19H-silicon carbide [P3m1] / r2SCAN / electronic permittivity 6.62 / ionic permittivity 3.33 / refractive index 2.57 / birefringence 0.044 / reflectance below the gap 0.194 / electronic polarisability 3.22 Å³ per formula unit [observed: SiC (hexagonal (synthetic moissanite), P63mc): size of the birefringence = 0.043 (single crystal, at 589 nm); SiC (phase not stated): electronic permittivity = 6.52 (300 K); SiC (α, P63mc): refractive index = 2.63]
CuP3O9 [Cc] / r2SCAN and HSE06 / electronic permittivity 3.74 / ionic permittivity 3.77 / refractive index 1.93 / birefringence 0.164 / reflectance below the gap 0.101 / electronic polarisability 17.4 Å³ per formula unit
La2MnGaO6 [P2_1/c] / r2SCAN+U and HSE06 / electronic permittivity 4.73 / ionic permittivity 20.7 / refractive index 2.17 / birefringence 0.132 / reflectance below the gap 0.137 / electronic polarisability 16.0 Å³ per formula unit
trirutile cobalt antimonate / r2SCAN+U and HSE06 / electronic permittivity 4.10 / ionic permittivity 6.29 / refractive index 2.03 / birefringence 0.102 / reflectance below the gap 0.115 / electronic polarisability 12.3 Å³ per formula unit
Cu2InAlSe2S2 [P1] / r2SCAN / electronic permittivity 7.66 / ionic permittivity 2.51 / refractive index 2.77 / birefringence 0.058 / reflectance below the gap 0.220 / electronic polarisability 28.1 Å³ per formula unit
Ba3AgBiO6 [R-3c] / r2SCAN / electronic permittivity 4.33 / ionic permittivity 12.2 / refractive index 2.08 / birefringence 0.099 / reflectance below the gap 0.123 / electronic polarisability 24.2 Å³ per formula unit
Ag(BF4)2 [C2/m] / r2SCAN+rVV10 and HSE06 / electronic permittivity 2.29 / ionic permittivity 3.14 / refractive index 1.51 / birefringence 0.220 / reflectance below the gap 0.042 / electronic polarisability 8.79 Å³ per formula unit
LiGaRh4O8 [F-43m] / r2SCAN / electronic permittivity 6.56 / ionic permittivity 3.41 / refractive index 2.56 / birefringence 0.000 / reflectance below the gap 0.192 / electronic polarisability 23.6 Å³ per formula unit
CaLaFeTaO6 [Pc] / HSE06 / electronic permittivity 4.33 / refractive index 2.08 / birefringence 0.025 / reflectance below the gap 0.123 / electronic polarisability 15.8 Å³ per formula unit
K2Fe(SO4)2·2H2O [P-1] / HSE06 / electronic permittivity 2.36 / refractive index 1.54 / birefringence 0.050 / reflectance below the gap 0.045 / electronic polarisability 16.5 Å³ per formula unit
Zn4InGaO7 [P6_3/mmc] / r2SCAN / electronic permittivity 4.15 / ionic permittivity 6.02 / refractive index 2.04 / birefringence 0.001 / reflectance below the gap 0.117 / electronic polarisability 18.7 Å³ per formula unit
SrCrO4 [I41/a] / r2SCAN / electronic permittivity 3.56 / ionic permittivity 7.14 / refractive index 1.89 / birefringence 0.017 / reflectance below the gap 0.095 / electronic polarisability 9.13 Å³ per formula unit [observed: SrCrO4 (P21/c): refractive index = 2.01]
ZnMo2O4 [Fd-3m] / HSE06 / electronic permittivity 5.52 / refractive index 2.35 / birefringence 0.000 / reflectance below the gap 0.162 / electronic polarisability 12.1 Å³ per formula unit
CuAuGa2S4 [I-4] / r2SCAN / electronic permittivity 8.10 / ionic permittivity 5.32 / refractive index 2.85 / birefringence 0.039 / reflectance below the gap 0.230 / electronic polarisability 26.6 Å³ per formula unit
Sr3Si2P4 [C2/c] / HSE06 / electronic permittivity 7.35 / refractive index 2.71 / birefringence 0.117 / reflectance below the gap 0.213 / electronic polarisability 36.2 Å³ per formula unit
MgTiIr2 [Fm-3m] / HSE06 / electronic permittivity 46.0 / refractive index 6.78 / birefringence 0.000 / reflectance below the gap 0.552 / electronic polarisability 13.0 Å³ per formula unit
ZnCr2O4 [Fd-3m] / HSE06 / electronic permittivity 4.38 / refractive index 2.09 / birefringence 0.000 / reflectance below the gap 0.125 / electronic polarisability 9.14 Å³ per formula unit
LaAg2O4 [C2/c] / HSE06 / electronic permittivity 6.88 / refractive index 2.62 / birefringence 0.428 / reflectance below the gap 0.201 / electronic polarisability 15.3 Å³ per formula unit
SrTiSi2O7 [Cmcm] / r2SCAN / electronic permittivity 3.08 / ionic permittivity 6.51 / refractive index 1.76 / birefringence 0.038 / reflectance below the gap 0.075 / electronic polarisability 13.4 Å³ per formula unit
SrNi(SO4)2 [R-3] / r2SCAN+U and HSE06 / electronic permittivity 2.82 / ionic permittivity 5.22 / refractive index 1.68 / birefringence 0.023 / reflectance below the gap 0.064 / electronic polarisability 12.6 Å³ per formula unit
NaBa4Bi3O12 [Im-3m] / HSE06 / electronic permittivity 4.29 / refractive index 2.07 / birefringence 0.000 / reflectance below the gap 0.122 / electronic polarisability 39.1 Å³ per formula unit
Y(CO3)F [P-62m] / r2SCAN (remark: has imaginary modes) / electronic permittivity 3.07 / refractive index 1.75 / birefringence 0.111 / reflectance below the gap 0.075 / electronic polarisability 6.32 Å³ per formula unit / highest polar longitudinal frequency 1631 cm-1
ZrSe2 [P63mc] / r2SCAN and r2SCAN+rVV10 / electronic permittivity 10.2 / ionic permittivity 28.3 / refractive index 3.20 / birefringence 1.131 / reflectance below the gap 0.274 / electronic polarisability 14.1 Å³ per formula unit
Sr5CaS6 [C2/m] / HSE06 / electronic permittivity 4.23 / refractive index 2.06 / birefringence 0.001 / reflectance below the gap 0.120 / electronic polarisability 39.4 Å³ per formula unit
Cs2V5O13 [I4mm] / HSE06 / electronic permittivity 3.28 / refractive index 1.81 / birefringence 0.145 / reflectance below the gap 0.083 / electronic polarisability 36.9 Å³ per formula unit
calcium hexafluoroarsenate [I-42d] / HSE06 / electronic permittivity 1.79 / refractive index 1.34 / birefringence 0.017 / reflectance below the gap 0.021 / electronic polarisability 11.7 Å³ per formula unit
AgVO2(SeO3) [Pbcm] / r2SCAN (remark: has imaginary modes) / electronic permittivity 5.33 / refractive index 2.31 / birefringence 0.610 / reflectance below the gap 0.156 / electronic polarisability 15.4 Å³ per formula unit / highest polar longitudinal frequency 1017 cm-1
CuAsP [P2_1/c] / HSE06 / electronic permittivity 13.2 / refractive index 3.64 / birefringence 0.111 / reflectance below the gap 0.323 / electronic polarisability 10.2 Å³ per formula unit
Co(HSeO3)2·2H2O [P2_1/c] / r2SCAN+U+rVV10 and HSE06 / electronic permittivity 2.90 / ionic permittivity 2.82 / refractive index 1.70 / birefringence 0.105 / reflectance below the gap 0.068 / electronic polarisability 15.9 Å³ per formula unit
cubic cadmium fluoride / HSE06 / electronic permittivity 2.51 / refractive index 1.59 / birefringence 0.000 / reflectance below the gap 0.051 / electronic polarisability 3.13 Å³ per formula unit [observed: electronic permittivity = 2.4, refractive index = 1.56 (at 589 nm, 298 K)]
KYHP3O10 [P-1] / r2SCAN / electronic permittivity 2.55 / ionic permittivity 4.45 / refractive index 1.60 / birefringence 0.040 / reflectance below the gap 0.053 / electronic polarisability 16.7 Å³ per formula unit
Cs3Cr2Cl9 [P6_3/mmc] / HSE06 / electronic permittivity 2.97 / refractive index 1.72 / birefringence 0.045 / reflectance below the gap 0.071 / electronic polarisability 37.2 Å³ per formula unit